{"compound": "Cd2SSe", "space_group": "Cm", "method": "revPBE+D3(BJ)", "volume [Å³ per atom]": 26.8}
{"compound": "Au2ClI", "space_group": "P4mm", "method": "PBE+D3(BJ)", "volume [Å³ per atom]": 25.1}
{"compound": "NbP", "space_group": "Fm-3m", "method": "PET-OMAD-S (machine-learned potential)", "volume [Å³ per atom]": 15.9}
{"compound": "TiNbCo4Al2", "space_group": "Pmm2", "method": "PBEsol", "volume [Å³ per atom]": 12.5}
{"compound": "rock salt BN", "expt.": "BN (F-43m): volume 5.91 Å³/atom (diffraction)", "method": "LDA", "volume [Å³ per atom]": 5.2}
{"compound": "RuPt", "space_group": "P-6m2", "system": "ε_biax = +1.5% in the (11-20) plane", "method": "optB88-vdW", "volume [Å³ per atom]": 15.1}
{"compound": "W2Ni", "space_group": "Fm-3m", "method": "PBE", "volume [Å³ per atom]": 16.0}
{"compound": "Al2In2BiAs2Sb", "space_group": "Pmm2", "system": "-2% uniaxial strain along [010]", "method": "PET-OMat-S (machine-learned potential)", "volume [Å³ per atom]": 30.2}